AgBaScSe3 in P21/m, No. 11, +0.8% biaxial strain in the (001) plane / PET-OMat-S (machine-learned potential) / volume per atom 26.8 Å³/atom
Ag2HgSbTe4 in I-42m, No. 121 / BEEF-vdW / volume per atom 37.0 Å³/atom
Ta4SnC2Se in P-6m2 / PET-MAD-S 1.6 (machine-learned potential) / volume per atom 15.1 Å³/atom
Ir2MgSc4 in R-3m, No. 166 / N12 / volume per atom 19.2 Å³/atom
In3Pt2 in P-3m1, No. 164, -3% uniaxial strain along [0001] / PET-OMAD-S (machine-learned potential) / volume per atom 19.6 Å³/atom
Ta2AlC MAX phase in P63/mmc / optB86b-vdW / volume per atom 14.3 Å³/atom
vacancy-ordered double perovskite Br6Rb2Se, +2.4% uniaxial strain along [111] / r²SCAN / volume per atom 33.8 Å³/atom
N8Ti3Y5 in R-3m, No. 166, C2/m order with 50% unlike pairs / GGA-PBEsol / volume per atom 12.2 Å³/atom
ordered In0.5Al0.5Se in P4/mmm, No. 123 / GGA-PBEsol / volume per atom 22.4 Å³/atom
As2In6NPSb2 in Cm, No. 8, +2.4% biaxial strain in the (001) plane / HSE06 / volume per atom 28.0 Å³/atom
ordered Sn0.5Ge0.5 in Pmma, No. 51 / mBEEF / volume per atom 29.0 Å³/atom
S5SeSn2Ti in Cm, No. 8 / r2SCAN+D3(BJ) / volume per atom 22.4 Å³/atom
IrNi2Si4V2 in P3m1, No. 156, +1% uniaxial strain along [0001] / GGA-PBEsol / volume per atom 14.1 Å³/atom
B2 NiMn in Pm-3m, -2% uniaxial strain along [001] / MEAM (force field) / volume per atom 11.7 Å³/atom; vs lab value: unstrained NiMn (Pm-3m): volume = 13.23 Å³/atom (diffraction)
AgF6LiNa in P-31c, No. 163 / SevenNet-l3i5 (machine-learned potential) / volume per atom 13.8 Å³/atom
Pd3Ti in Pmmn, No. 59 / MACE-MPA-0 (machine-learned potential) / volume per atom 15.3 Å³/atom; vs lab value: Pd3Ti (Pm-3m): volume = 13.94 Å³/atom (diffraction)
Ge2Pt2Ru5Si2 in P3m1, No. 156, at 10 GPa / MS0 / volume per atom 13.9 Å³/atom
Re3Si in Fm-3m, No. 225 / optB86b-vdW / volume per atom 14.2 Å³/atom
Co6HfSi6TaTi in Fmm2, No. 42 / GGA-PBEsol / volume per atom 12.6 Å³/atom
ZrTa2W8 in C2/m / HISS / volume per atom 16.5 Å³/atom
Si4TaW in P4/nmm, No. 129 / r²SCAN / volume per atom 13.9 Å³/atom
La2Ag3Au in Pmm2 / vdW-DF-cx / volume per atom 23.4 Å³/atom
AuOSY in Cmme, No. 67, +2% biaxial strain in the (001) plane / PET-OMat-S+D3(BJ) (machine-learned potential) / volume per atom 17.5 Å³/atom
Ag7Cu3 in C2/m, No. 12, at 12 GPa / EAM (force field) / volume per atom 14.3 Å³/atom